First-principles data

tetragonal Zr₄CoCu (space group P4/mcc), compare: mixture
functional: PBEsol
GGA-PBEsol atomic volume: 18.03 Å³ per atom
formation energy calculated with the PBEsol functional: -0.218 eV atom⁻¹
maximum local magnetic moment (PBEsol): 0.00 μ_B

hexagonal LaVGe₃ (space group P6₃/mmc), compare: elements
functional: PBEsol
GGA-PBEsol atomic volume: 18.73 Å³ per atom
formation energy calculated with the PBEsol functional: -0.639 eV atom⁻¹
maximum local magnetic moment (PBEsol): 0.00 μ_B

Fe2CuGe2 (space group Pmma), compare: mixture
functional: PBEsol
GGA-PBEsol atomic volume: 12.69 Å³ per atom
formation energy calculated with the PBEsol functional: -0.152 eV atom⁻¹
maximum local magnetic moment (PBEsol): 1.28 μ_B
experiment: volume 13.39 Å³/atom (diffraction)

orthorhombic LaAg₂Bi₂ (space group Cmcm), compare: mixture
functional: PBEsol
GGA-PBEsol atomic volume: 25.12 Å³ per atom
formation energy calculated with the PBEsol functional: -0.480 eV atom⁻¹

A15 Nb₃Ga (space group Pm-3n), compare: mixture
functional: PBEsol
GGA-PBEsol atomic volume: 16.79 Å³ per atom
formation energy calculated with the PBEsol functional: -0.208 eV atom⁻¹
experiment: volume 17.21 Å³/atom (diffraction)

tetragonal Ni₈Si (space group I4/mmm), compare: mixture
functional: PBEsol
GGA-PBEsol atomic volume: 10.35 Å³ per atom
formation energy calculated with the PBEsol functional: -0.216 eV atom⁻¹
maximum local magnetic moment (PBEsol): 0.36 μ_B